Simulation summary

According to SOGGA, CsAgPo (P4/nmm, no. 129) has an atomic volume of 35.7 Å³/atom. At the PBEsol level, In₂O₃ (P6₃/mmc, no. 194) shows an atomic volume of 13.5 Å³/atom. In the lab, In2O3 (R-3c) shows a volume of 12.61 Å³/atom (diffraction). At the r2SCAN level, B₂NAs (P-4m2, no. 115) shows an atomic volume of 9.6 Å³/atom. According to AM05, Ti₂AlAg (P4/mmm, no. 123) has an atomic volume of 16.0 Å³/atom. According to LDA, GaB₄N₄Sb (Imm2, no. 44) has an atomic volume of 9.1 Å³/atom. According to BLYP, Ni₂AuSn₂ (P3m1, no. 156) (pressure: 3 GPa) has an atomic volume of 18.4 Å³/atom. According to r2SCAN, Ca₂Ga₃Al (Cm, no. 8) has an atomic volume of 21.3 Å³/atom. According to r2SCAN, rhombohedral Bi has an atomic volume of 36.8 Å³/atom. As measured, Bi (R-3m) has a volume of 35.39 Å³/atom (diffraction). At the r2SCAN level, LaCoO₃ (Imma, no. 74) shows an atomic volume of 11.0 Å³/atom. In experiments on LaCoO3 (Pm-3m), the volume is 11.15 Å³/atom (diffraction). At the r2SCAN level, MgHN (Ama2, no. 40) shows an atomic volume of 9.6 Å³/atom. When MgHN (P6/m) is measured, the volume is 11.87 Å³/atom (300 K, diffraction). According to r2SCAN, Ag₃Ga (Pm-3m, no. 221) ((111) in-plane biaxial strain of -0.8%) has an atomic volume of 16.8 Å³/atom. At the r2SCAN level, Zr₃Pd₄As₄ (I-42m, no. 121) shows an atomic volume of 20.3 Å³/atom. According to r2SCAN, tetragonal scheelite LuNbO₄ has an atomic volume of 11.9 Å³/atom. At the HSE06 level, Ti₂TaGeSi₅ (C2, no. 5) shows an atomic volume of 14.3 Å³/atom. According to rigid-ion Morse (force field), Ca₂MgO₃ (P-3m1, no. 164) has an atomic volume of 12.2 Å³/atom. At the CAM-B3LYP+SOC level, Ag₂HgSnSTe₃ (Cm, no. 8) (pressure: 6 GPa) shows an atomic volume of 28.5 Å³/atom.